Crystal; Symmetry; Theory; V/N [A^3/atom]; experiment
caesium hexafluorotitanate; P-3m1, no. 164; DFT (r2SCAN); 18.5; volume 18.59 Å³/atom (295 K, diffraction)
KNaTiO3; C2/c, no. 15; hybrid DFT (HSE06); 14.4; -
LiLuSn2; Cmcm, no. 63; DFT (r2SCAN); 22.8; -
CsLiThTe3; Cmcm; DFT (r2SCAN); 38.6; -
CuAlSn2P4; I-4, no. 82; hybrid DFT (HSE06); 22.1; -
BiInSe3; R-3m, no. 166; r2SCAN+rVV10; 27.2; -
NaCaSb; P63/mmc; r2SCAN+rVV10; 27.9; -
Na2HfSe3; Fddd, no. 70; r2SCAN+rVV10; 23.1; -
LiCa2YO4; Fmm2, no. 42; DFT (r2SCAN); 13.2; -
Cu2ZnSiTe4; Amm2; r2SCAN+rVV10; 26.3; -
Ca5Ga3; I4/mcm, no. 140; DFT (r2SCAN); 29.1; -
Li2PbO2; Fdd2, no. 43; hybrid DFT (HSE06); 13.3; -
Pd4CuInSi; P4/mmm, no. 123; DFT (r2SCAN); 15.2; -
TcRh4; R-3m, no. 166; DFT (r2SCAN); 13.8; -
ZrAu3; Pmmn, no. 59; DFT (r2SCAN); 18.3; -
LiPbSb2; P4/mmm, no. 123; r2SCAN+rVV10; 26.0; -